Computed values

hybrid DFT (HSE06) predicts that BiS2 (C2/c) (remark: without LO-TO splitting) has an ω_max(Γ) of 482 cm^-1.

rev-vdW-DF2 predicts that trigonal LiSnSb (P3m1) (remark: without LO-TO splitting) has an ω_max(Γ) of 197 cm^-1.

PET-MAD-S 1.6 (machine-learned potential) gives rhombohedral HgCd3S2Se2 (R3m) (remark: without LO-TO splitting) an ω_max(Γ) of 252 cm^-1.

DFT (PBEsol) gives tetragonal Ti5Co (P4/mmm) (remark: without LO-TO splitting) an ω_max(Γ) of 296 cm^-1.

HSE03 gives LiCd2GaS4 (I-42m) (-1.5% biaxial strain in the (001) plane) (remark: without LO-TO splitting) an ω_max(Γ) of 343 cm^-1.

As measured, unstrained SnO2 (rutile, P42/mnm) has a highest zone-centre phonon of 779.5 cm⁻¹ (powder, 80 K, Raman spectroscopy). DFT (r2SCAN) gives pyrite-type SnO2 (Pa-3) (+1% uniaxial strain along [111]) (remark: without LO-TO splitting) an ω_max(Γ) of 652 cm^-1.

DFT (PBEsol) predicts that rhombohedral Ti2V2W3 (R-3m) (remark: without LO-TO splitting) has an ω_max(Γ) of 266 cm^-1.

DFT (PBEsol) gives orthorhombic Sn2Pb3Si3 (Cmm2) (remark: without LO-TO splitting) an ω_max(Γ) of 371 cm^-1.

PBEsol+SOC gives Sr2MgZn (P4/mmm) (remark: without LO-TO splitting) an ω_max(Γ) of 166 cm^-1.

MACE-MPA-0 (machine-learned potential) gives Ti6Al3C2N (Cm) (remark: without LO-TO splitting) an ω_max(Γ) of 635 cm^-1.

DFT (PBEsol) predicts that orthorhombic ordered Hf0.5Ti0.5Mo3 (Cmmm) (remark: without LO-TO splitting) has an ω_max(Γ) of 289 cm^-1.

When SiC (3-layer polytype, F-43m) at ambient pressure is measured, the highest zone-centre phonon is 795 cm⁻¹ (Raman). MEAM (force field) gives SiC (Imm2) (at 15 GPa) (remark: without LO-TO splitting) an ω_max(Γ) of 2190 cm^-1.